First-principles data

Within HSE06+D3, hexagonal Zn2Mo3O8 (zinc molybdenum oxide) [#186] is found to have a unit-cell edge length a of 5.709 Å and a c lattice constant of 9.855 Å. In experiments on Zn2Mo3O8 (P63mc), a = 5.775, c = 9.915 Å (hexagonal). orthorhombic ISSc [#59] was studied in PBEsol, where its E_form equals -1.68 eV per atom. trigonal Ba5Nb4O15 (barium niobium oxide) [#164] was studied in PBEsol, where its atomic volume equals 14.1 Å3/atom. In experiments on it, the volume is 14.28 Å³/atom (298 K, diffraction). Ta4AlC3 [P63/mmc] was studied in SCAN, where its modulus of elasticity in shear (isotropic) equals 158 GPa, its Young's modulus (isotropic average) equals 392 GPa, its polycrystalline Poisson's ratio ν equals 0.240, its elastic tensor component C11 equals 467 GPa, its elastic tensor component C12 equals 162 GPa and its elastic tensor component C13 equals 156 GPa. Experimentally, it has a shear modulus of 132 GPa (β, 413 MAX phase), a Young's modulus of 324 GPa (β, 413 MAX phase) and a Poisson's ratio of 0.23 (β). Within AM05, HgCr2Se4 [Fd-3m] is found to have an atomic volume of 22.0 Å3/atom. Within r2SCAN+rVV10, cubic tricobalt tetraoxide (remark: with HSE06's ε∞) is found to have a highest Γ-point phonon frequency including LO-TO splitting of 718 cm⁻¹. orthorhombic Zr-Pd compound ZrPd [#63] was studied in SCAN, where its unit-cell edge length a equals 3.378 Å, its lattice constant b equals 10.363 Å and its c lattice constant equals 4.310 Å. Within PBE, Fe2B2O5 [P-1] is found to have a computed electronic band gap of 0.25 eV. In the lab, it shows a band gap of 3.6 eV (absorption edge from diffuse reflectance). orthorhombic Cs2CdSn3Se8 (cesium cadmium tin selenide) [#19] was studied in MS2, where its unit-cell edge length a equals 8.060 Å, its lattice constant b equals 13.171 Å and its c lattice constant equals 18.722 Å. Experiment gives it a = 7.934, b = 12.734, c = 18.539 Å (293 K, diffraction, on the paper's own axes). skutterudite iridium triarsenide was studied in r2SCAN+D3, where its E_form equals -0.51 eV per atom. Within revPBE, wulfenite (lead molybdenum oxide) [#88] is found to have a unit-cell edge length a of 5.561 Å and a c lattice constant of 12.538 Å. Experiment gives it a = 5.44, c = 12.11 Å (wulfenite). monoclinic Ca2H2Mg5O24Si8 [#12] was studied in PBE, where its static dielectric constant κ equals 7.1. In the lab, it shows a static permittivity of 8 (tremolite, 298 K).